{"formula": "niobium(IV) sulfide", "sg": "P4₂/mnm, tetragonal", "case": "under 2.5 GPa", "xc": "DFT-r2SCAN", "volume [Å³ per atom]": 20}
{"formula": "Cu₂GeSe₂Te", "sg": "Imm2, orthorhombic", "xc": "DFT-HSE06", "volume [Å³ per atom]": 24}
{"formula": "TiRhAl₂", "sg": "P4mm, tetragonal", "xc": "AM05", "volume [Å³ per atom]": 15}
{"formula": "IrPdCuGa", "sg": "F4̄3m, cubic", "case": "under 5 GPa", "xc": "DFT-PBEsol", "volume [Å³ per atom]": 13}
{"formula": "FeCdSn₂SbAs₃", "sg": "Cm, monoclinic", "xc": "DFT-PBEsol", "remark": "not the ground state", "volume [Å³ per atom]": 27}
{"formula": "NiZnAl₄", "sg": "I4₁/amd, tetragonal", "xc": "SevenNet-0 (machine-learned potential)", "volume [Å³ per atom]": 17}
{"formula": "cadmium germanium nitride", "sg": "I4̄2d, tetragonal", "case": "-0.8% (001) biaxial strain", "xc": "DFT-PBEsol", "volume [Å³ per atom]": 13}
{"formula": "TiRhAs", "sg": "F-43m", "xc": "SCAN+rVV10", "volume [Å³ per atom]": 16, "observed": "TiRhAs (Pnma): volume = 14.88 Å³/atom (diffraction)"}
{"formula": "ZrTiPt₂Si₂", "sg": "P4̄m2, tetragonal", "case": "-3% (001) biaxial strain", "xc": "PET-OMAD-S (machine-learned potential)", "volume [Å³ per atom]": 17}
{"formula": "LaIr₃Ge₂", "sg": "P6/mmm, hexagonal", "xc": "DFT-r2SCAN", "volume [Å³ per atom]": 18}
{"formula": "MgLi₂SbS₄", "sg": "I4̄2m, tetragonal", "xc": "DFT-PBEsol", "volume [Å³ per atom]": 22}
{"formula": "Ba₃Bi₄O₉", "sg": "R32, rhombohedral", "xc": "vdW-DF-C09", "volume [Å³ per atom]": 19}